DFT results

NaAsNCl [R3m] by PET-MAD-S 1.6 (machine-learned potential) → energy of formation -0.39 eV/atom
trigonal GeHfO₄ [P321, #150] by r2SCAN → volume 21.3 Å³/atom; vs observed: GeHfO4 (I41/a): volume 10.34 Å³/atom (diffraction)
Zr3Ag4Ge2 [P-62m] by r2SCAN (remark: doubtful: it includes the strain energy of another functional's geometry) → energy of formation -0.36 eV/atom
rhombohedral LaFe₂SbO₆ [R32, #155], on the lattice of LaSc2SbO6 by PBE → largest spin moment on one atom 3.693 μB
hexagonal MoIr₉ [P-6m2, #187] by PET-OMat-S (machine-learned potential) (remark: without LO-TO splitting) → top optical phonon 235 cm-1
SnTiO2 [P-6] by PBE → density of states within about 0.4 eV of the Fermi level 0.478 states/eV per atom
trigonal CoPtTe₂ [P-3m1, #164] by RPBE → density of states within about 0.2 eV of the Fermi level 0.753 states/eV per atom, mean Fermi velocity 4.061 10⁵ m/s
monoclinic Th₃B₂C₃ [P2/m, #10], +2% uniaxial strain along [001], other dimensions held by r2SCAN → theoretical band gap 0.00 eV
tetragonal CeCdCuO₄ [I4mm, #107], +1.5% uniaxial strain along [110], other dimensions held by SevenNet-0 (machine-learned potential) → energy relative to the unstrained cell 2.476 meV/atom, uniaxial stress, positive in tension 4.085 GPa
rhombohedral Hf₂CB [R-3m, #166], on the lattice of Hf2CN by PBEsol → density of states within about 0.2 eV of the Fermi level 0.377 states/eV per atom, mean Fermi velocity 6.308 10⁵ m/s
cubic BaSnO₃, -1.5% uniaxial strain along [001] by revPBE (remark: doubtful: it includes the strain energy of another functional's geometry) → energy relative to the unstrained cell 3.445 meV/atom
monoclinic V₃Ni₃As₂ [C2, #5] by PBE → net moment 0.00 μB/atom
tetragonal Ca₂TiCrO₆ [I4/mmm, #139] by PBE+U → lattice constant a 5.407 Å, lattice constant c 7.778 Å
trigonal Cd₂HgS₂Se [P3m1, #156], +0.8% biaxial strain in the (0001) plane by PET-OMAD-S (machine-learned potential) (remark: without LO-TO splitting) → top optical phonon 277 cm-1
trigonal Si₃N₄ [P31c, #159], on the lattice of Ge3N4 by PBE (remark: doubtful) → hole mass (harmonic mean over directions) 1.490 m_e
monoclinic Se₂S [C2, #5] by PBE+D3(BJ) (remark: doubtful) → static permittivity 15.3
Al4TeSeS2 [P3m1], +1% biaxial strain in the (0001) plane by PBE (remark: doubtful: it includes the strain energy of another functional's geometry) → energy relative to the unstrained cell -2.588 meV/atom
cubic TiN [Fm-3m, #225], on the lattice of ZrN by PBE → mean distance to the nearest neighbour 2.298 Å, mean distance from the Ti site to its 6 nearest neighbours 2.298 Å
rhombohedral ordered NaTa₀.₅Nb₀.₅O₃ [R-3, #148], -1% uniaxial strain along [0001] by r²SCAN+rVV10 → theoretical band gap 2.68 eV
Ca3Zr3Sn2C2 [P-4m2], -1% biaxial strain in the (100) plane by SevenNet-0 (machine-learned potential) → energy relative to the unstrained cell 1.926 meV/atom, mean in-plane stress, positive in tension -1.505 GPa
rhombohedral LiAgF₂ [R-3m, #166] by r2SCAN → lowest optical phonon at the zone centre (negative if imaginary) 81.72 cm⁻¹, mean electronic relative permittivity 3.679, long-wavelength refractive index (mean over directions) 1.918, birefringence (extraordinary less ordinary index) -0.256
cubic Na₆MnCl₈ [Fm-3m, #225], +3% uniaxial strain along [110] by PBEsol (remark: doubtful) → hole mass (harmonic mean over directions) 3.380 m_e
CsCl-type RuTi by r2SCAN → density of states within about 0.2 eV of the Fermi level 0.238 states/eV per atom, mean Fermi velocity 6.665 10⁵ m/s
orthorhombic ordered Si₀.₅Sn₀.₅ [Imm2, #44] by HSE06 → theoretical band gap 0.45 eV
tetragonal La₂CoAlO₆ [P4/mmm, #123] by r2SCAN → largest spin moment on one atom 1.841 μB
orthorhombic ordered WGe₀.₅Si₁.₅ [Imma, #74] by PBE → lattice constant a 4.608 Å, lattice constant b 9.229 Å, lattice constant c 7.967 Å, density 10.29 g/cm³, mean distance to the nearest neighbour 2.616 Å, shortest distance from W to its first shell of neighbours 2.602 Å
monoclinic Hf₂TiVO₈ [P2, #3], +1.2% uniaxial strain along [010] by PBEsol → longest distance from Hf to its first shell of neighbours 2.090 Å, mean transverse strain -0.514 %
tetragonal CdCoF₄ [P4/mmm, #123] by LDA → volume 11.0 Å³/atom
rhombohedral Mg₂AsBr [R3m, #160] by HSE06@PBE → theoretical smallest direct gap 0.840 eV
tetragonal Bi₂O₂Se [I4/mmm, #139], -1.5% uniaxial strain along [001] by PBEsol → lattice constant a 3.886 Å, lattice constant c 11.97 Å, density 9.719 g/cm³, mean distance to the nearest neighbour 2.501 Å, shortest distance from O to its first shell of neighbours 2.313 Å, longest distance from O to its first shell of neighbours 2.313 Å; vs observed: unstrained Bi2O2Se (I4/mmm): a = 3.886, c = 12.207 Å (high-resolution X-ray diffraction)
VOBr, two-dimensional structure, +4% biaxial strain in its plane by r2SCAN → electron affinity 5.47 eV
trigonal ordered InAs₀.₅Sb₀.₅ [P3m1, #156], +3% biaxial strain in the (0001) plane by PBE → energy relative to the unstrained cell 15.53 meV/atom, mean in-plane stress, positive in tension 2.385 GPa